DFT results

coesite (silicon dioxide) in C2/c, No. 15 was studied in rigid-ion Morse (force field), where its volume equals 11.5 Å³/atom. Experimentally, it has a volume of 11.45 Å³/atom (diffraction).
Within MACE-MPA-0+D3(BJ) (machine-learned potential), monoclinic BaHf2O6Pb in Cm, No. 8 is found to have a volume of 14.5 Å³/atom.
Within PET-OMAD-S (machine-learned potential), Cd2HgZnS4 in P3m1 (-0.8% biaxial strain in the (0001) plane) is found to have a volume of 23.2 Å³/atom.
tetragonal Al2CuMo2 in I4mm, No. 107 was studied in DFT-PBE, where its volume equals 14.7 Å³/atom.
Within DFT-PBE, Zr3Ti4N7 in R3m is found to have a volume of 10.7 Å³/atom.
Within PET-OMAD-S+D3(BJ) (machine-learned potential), monoclinic V2O5 (vanadia) in C2/m, No. 12 is found to have a volume of 11.1 Å³/atom. In experiments on V2O5 (C2/m), the volume is 12.42 Å³/atom (diffraction).
Mg2Cl3Br in P-6m2 was studied in PBEsol+D3(BJ), where its volume equals 26.4 Å³/atom.
rhombohedral CN4Ti4V in R3m, No. 160 was studied in MACE-MPA-0 (machine-learned potential), where its volume equals 9.5 Å³/atom.
Within SevenNet-l3i5+D3(BJ) (machine-learned potential), tetragonal GeO8SiZr2 in I-4, No. 82 is found to have a volume of 10.3 Å³/atom.
tetragonal CoPd3 in P4/mmm, No. 123 was studied in DFT-PBEsol, where its volume equals 13.8 Å³/atom.
orthorhombic Ba2Nb2O7 in Cmc21, No. 36 was studied in SevenNet-l3i5 (machine-learned potential), where its volume equals 16.0 Å³/atom.
Within DFT-PBEsol, monoclinic AlC2Nb4Si in Pm, No. 6 (at p = 20 GPa) is found to have a volume of 12.7 Å³/atom.
Within MACE-MPA-0 (machine-learned potential), cubic Cl6CsKSn in F-43m, No. 216 (-0.8% uniaxial deformation along [001]) is found to have a volume of 32.1 Å³/atom.
monoclinic Al4AsP2Sb in Cm, No. 8 was studied in DFT-PBE, where its volume equals 23.6 Å³/atom.
Within DFT-PBEsol, hcp scandium in P63/mmc, No. 194 is found to have a volume of 23.6 Å³/atom. As measured, it has a volume of 24.81 Å³/atom (diffraction).
Within DFT-PBE, SnSi3O8 in Pmm2 is found to have a volume of 9.2 Å³/atom.
cubic HfO2 in Fm-3m was studied in MS2, where its volume equals 10.7 Å³/atom. In experiments on it, the volume is 11.15 Å³/atom (diffraction).
Within MACE-MPA-0 (machine-learned potential), trigonal AsGaInSb in P3m1, No. 156 is found to have a volume of 29.8 Å³/atom.
TiW2 in Fmmm was studied in PET-MAD-S 1.6 (machine-learned potential), where its volume equals 16.1 Å³/atom.
Within DFT-PBE, tetragonal CGeSi2 in P-4m2, No. 115 (+2% uniaxial deformation along [110]) is found to have a volume of 15.6 Å³/atom.
Within DFT (LDA), InAl5N6 in P3m1 (-1.6% biaxial strain in the (0001) plane) is found to have a volume of 10.8 Å³/atom.
2H-SSeW in P63mc, No. 186 was studied in PBE+D3(BJ), where its volume equals 18.6 Å³/atom.
Within DFT-PBEsol, orthorhombic NbSi2Zr in Pmmm, No. 47 (at p = 5 GPa) is found to have a volume of 15.9 Å³/atom.
tetragonal ordered Sr0.5Ca0.5F2 in P4/mmm, No. 123 was studied in PET-MAD-S 1.6 (machine-learned potential), where its volume equals 14.8 Å³/atom.